{"compound": "cubic Ba2TiSnO6", "space_group": "Fm-3m", "method": "HSE", "calculated E_gap [eV]": 4.6}
{"compound": "cubic ZrCo3B", "space_group": "Pm-3m", "system": "at the lattice parameters of ZrRh3B", "method": "GGA-PBEsol", "lowest optical-branch frequency at the BZ center (negative for an imaginary mode) [cm-1]": 96.09}
{"compound": "Zn2SnTe4", "space_group": "I-4", "method": "r2SCAN+D3(BJ)", "calculated minimum direct band gap [eV]": 0.829}
{"compound": "tetragonal Ba2IrZnN", "space_group": "P4/mmm", "system": "+1% [110] uniaxial strain", "method": "GGA-PBEsol", "remark": "without LO-TO splitting", "highest-frequency Γ mode without LO–TO splitting [cm-1]": 823}
{"compound": "rhombohedral ordered In0.6Al0.4P0.8As0.2", "space_group": "R3m", "method": "sX-LDA", "calculated E_gap [eV]": 1.4}
{"compound": "rhombohedral tricalcium silicate", "system": "-0.5% [0001] uniaxial strain", "method": "GGA-PBEsol", "energy difference ΔE with respect to the unstrained lattice [meV atom⁻¹]": 0.150, "uniaxial stress σ (positive in tension) [GPa]": -0.713}
{"compound": "tetragonal ZrRh2Au", "space_group": "P4/mmm", "method": "GGA-PBEsol", "calculated E_gap [eV]": 0.0}
{"compound": "tetragonal Cs2AuI", "space_group": "P4/mmm", "method": "HSE", "calculated density [g/cm3]": 5.298, "average nearest-neighbour interatomic distance [Å]": 3.896, "lattice parameter a [Å]": 4.522, "lattice constant c [Å]": 9.036, "average distance from the I site to its 8 nearest neighbors [Å]": 3.956}
{"compound": "PdNiF6", "space_group": "R-3", "method": "HSE", "largest single-site spin moment (m_max) [Bohr magnetons]": 1.766}
{"compound": "Ta2V2WMn", "space_group": "P4mm", "method": "HISS", "D(E) averaged from about 0.2 eV below to about 0.2 eV above EF [states/eV per atom]": 0.590}
{"compound": "Li2BaSe2", "space_group": "P-3m1", "system": "on the lattice of Li2SrSe2", "method": "GGA-PBEsol", "remark": "without LO-TO splitting", "highest-frequency Γ mode without LO–TO splitting [cm-1]": 409}
{"compound": "rhombohedral ZnPbF6", "space_group": "R-3", "method": "AM05", "remark": "without LO-TO splitting", "highest-frequency Γ mode without LO–TO splitting [cm-1]": 493}
{"compound": "Au5Sn", "space_group": "R32", "system": "at 5 GPa", "method": "HSE", "D(E) averaged from about 0.2 eV below to about 0.2 eV above EF [states/eV per atom]": 0.203}
{"compound": "La4Ga2Si3Ge3", "space_group": "C2", "method": "HSE", "formation enthalpy [eV/atom]": -0.8}
{"compound": "tetragonal Ti2Co3NiAl6", "space_group": "I4mm", "system": "at 1.5 gigapascals", "method": "HISS", "D(E) averaged from about 0.4 eV below to about 0.4 eV above EF [states/eV per atom]": 0.275}
{"compound": "trigonal LaZrTaO6", "space_group": "P-31c", "method": "r2SCAN+D3(BJ)-ATM", "low-frequency dielectric constant": 25}
{"compound": "Ag2GaBSe4", "space_group": "I-4", "method": "r2SCAN-L", "remark": "doubtful", "hole effective mass (harmonic mean over directions) [mₑ]": 0.757}
{"compound": "rhombohedral Pb4CdSe2Te3", "space_group": "R3m", "method": "HSE", "calculated minimum direct band gap [eV]": 0.885}
{"compound": "tetragonal La5YAu4Ga2", "space_group": "I4mm", "method": "GGA-PBEsol", "arithmetic mean of the Voigt and Reuss shear moduli [GPa]": 20.70, "isotropic Young's modulus in the Voigt–Reuss–Hill (VRH) scheme [GPa]": 56.57, "stiffness matrix element C11 [GPa]": 107.3, "stiffness matrix element C12 [GPa]": 45.42, "stiffness matrix element C13 [GPa]": 60.12, "stiffness matrix element C33 [GPa]": 89.26}
{"compound": "CsSnCl3", "space_group": "Pnma", "method": "GGA-PBEsol", "hole effective mass (harmonic mean over directions) [mₑ]": 2.817, "arithmetic mean of the Voigt and Reuss shear moduli [GPa]": 7.79, "isotropic Young's modulus in the Voigt–Reuss–Hill (VRH) scheme [GPa]": 20.29, "ω_max(Γ) of the simulation cell [cm-1]": 269.3, "polycrystalline Poisson's ratio ν (Hill average)": 0.302, "aggregate compressional wave velocity VP [km/s]": 2.678}
{"compound": "In2CuAg", "space_group": "Pm", "method": "HISS", "volume per atom [Å³ per atom]": 20}
{"compound": "tetragonal ordered Mg0.2Zn0.8Se", "space_group": "I-4", "method": "SevenNet-l3i5 (machine-learned potential)", "volume per atom [Å³ per atom]": 24}
{"compound": "hexagonal close-packed iridium", "method": "OFR2", "volume per atom [Å³ per atom]": 14, "experimental value": "Ir (Fm-3m): volume = 14.15 Å³/atom (diffraction)"}
{"compound": "TiW2Al2", "space_group": "P4/mbm", "method": "MACE-MPA-0 (machine-learned potential)", "lowest optical-branch frequency at the BZ center (negative for an imaginary mode) [cm-1]": 76.54}